Calculated properties

1. 2H-BaNiO3, ion: Ba, by: vacancy: the learned potential PET-MAD (on structures that it relaxed and DFT didn't) migration barrier for Ba by vacancies, by a learned potential 2.84 eV, migration barrier for Ba by vacancies in all three directions, by a learned potential 2.84 eV
2. Li2CuSb (F-43m): HSEsol calculated least direct gap 1.92 eV, density 5.40 g/cm³, energy above competing phases -8 meV/atom
3. hexagonal La(OH)3: DFT-r2SCAN density 4.42 g/cm³, energy above competing phases -50 meV/atom, cohesive energy 4.87 eV/atom; vs experiment: density = 4.445 g/cm³ (hexagonal)
4. Zr2CS (R-3m): DFT-r2SCAN volume 15.5 Å³ per atom; vs experiment: Zr2CS (P63/mmc): volume = 15.12 Å³/atom (diffraction)
5. CaZn2 (Imma): DFT-r2SCAN formation energy -0.32 eV per atom; vs experiment: formation enthalpy = -22.5 kcal/mol (298 K)
6. Ba2MnNbO6 (Fm-3m): DFT-r2SCAN density 6.48 g/cm³, cohesive energy 6.01 eV/atom
7. KMoO3 (Pm-3m): r2SCAN+U shear modulus 122 GPa, Young's modulus 303 GPa
8. Ag2PbSiS4 (I-42m): DFT-HSE06 calculated band gap 1.43 eV; vs experiment: Ag2PbSiS4 (orthorhombic): band gap = 1.87 eV
9. Li3FeO4 (P2/c): r2SCAN with spin-orbit coupling in second variation anisotropy constant K in r2SCAN 0.04 MJ/m³, anisotropy energy per magnetic atom in r2SCAN 0.016 meV, orbital moment of the most magnetic atom in r2SCAN 0.001 μB
10. Na2(OH)I (I4/mmm): DFT-PBE magnetic moment 0.00 μB per atom
11. ZnAlPSe (Pmc21): a fit to the RPA's screening (on r2SCAN's bands) inverse range of the screening 1.21 Å⁻¹
12. VReCl6 (P312), transition: Néel: r2SCAN+U fit to orders, Monte Carlo Néel temperature by the fit to orders 112 K
13. VCl2 (Pnnm): r2SCAN+rVV10 formation energy -1.75 eV per atom; vs experiment: VCl2 (P-3m1): formation enthalpy = -1.56 eV/atom (298 K)
14. Mn2Si2O7 (Cm): r2SCAN+U volume 11.1 Å³ per atom
15. NiF3 (R-3): DFT-r2SCAN lead of parallel spins over the best other order 12 meV per magnetic atom
16. Y2CoAlO6 (P21/m): DFT-PBE magnetic moment 0.00 μB per atom
17. NiSc2TiO6 (R3): r2SCAN+U volume 10.9 Å³ per atom
18. LiLuTe2 (P-421m): r2SCAN+rVV10 magnetic moment 0.00 μB per atom
19. HfO2 (P-3m1): vdW-DF3-opt2 volume 14.0 Å³ per atom; vs experiment: HfO2 (P21/c): volume = 11.53 Å³/atom (diffraction)
20. BaReO3 (P63/mmc): DFT-r2SCAN largest atomic moment 1.15 μB, magnetisation 0.00 T
21. Li6Ca3(BO3)4 (P312): DFT-r2SCAN density 2.57 g/cm³, energy above competing phases 106 meV/atom, cohesive energy 5.63 eV/atom
22. HfPtGa (P63/mmc): DFT-r2SCAN density 14.51 g/cm³, cohesive energy 5.91 eV/atom, states at Fermi level 0.489 per eV per atom
23. Mn3Sb4 (C2/m): DFT-PBE density 7.21 g/cm³, energy above competing phases 35 meV/atom, cohesive energy 3.18 eV/atom, states at Fermi level 0.54 per eV per atom
24. KLu2F7 (Cmmm): DFT-r2SCAN volume 16.2 Å³ per atom
25. CsPb2Br5 (P4/mbm): r2SCAN+rVV10 formation energy -1.33 eV per atom
26. TlBiTe2 (P-3m1): r2SCAN+rVV10 formation energy -0.34 eV per atom
27. FePO4 (I-43d): r2SCAN+U volume 16.5 Å³ per atom; vs experiment: FePO4 (P3121): volume = 13.62 Å³/atom (173 K, diffraction)
28. double perovskite LiSr2ReO6 (I4/m): GW (G0W0 from r2SCAN) calculated band gap 3.81 eV
29. HfGeCl8 (P-1): HSEsol magnetic moment 0.00 μB per atom
30. Ca2CoNiGe4 (Amm2): DFT-r2SCAN density 5.57 g/cm³, energy above competing phases 21 meV/atom, cohesive energy 4.13 eV/atom, states at Fermi level 0.45 per eV per atom
31. PSI3 (P21/m): r2SCAN+D4 formation energy -0.05 eV per atom
32. K2LiAlN2 (Ibam): DFT-r2SCAN magnetic moment 0.00 μB per atom